Computed values

LDA gives Fe$_5$Rh$_3$ [Im$\bar{3}$m, no. 229] an enthalpy of formation of 0.1 eV atom⁻¹.
LDA predicts that a NbPd$_2$Al$_3$(101) slab [P4/mmm, no. 123] (slab thickness = 5.6 Å) has a work function Φ of 4.5 eV.
r²SCAN gives an indium dopant on a cadmium site (site 1 of 3) in Cd$_3$ZnSSe$_3$ [Pm, no. 6] (substitution level 1/12) a lattice parameter along the a axis of 6.940 Å, a lattice constant b of 4.185 Å, a c of 7.330 Å, an average distance from the dopant site to its 4 nearest neighbors of 2.618 Å and a relative change in volume per atom of 1.221 %.
r2SCAN+rVV10 predicts that LaIr2 [Fd-3m] has a V/N of 19 Å³/atom. Experimentally, it has a volume of 18.92 Å³/atom (diffraction).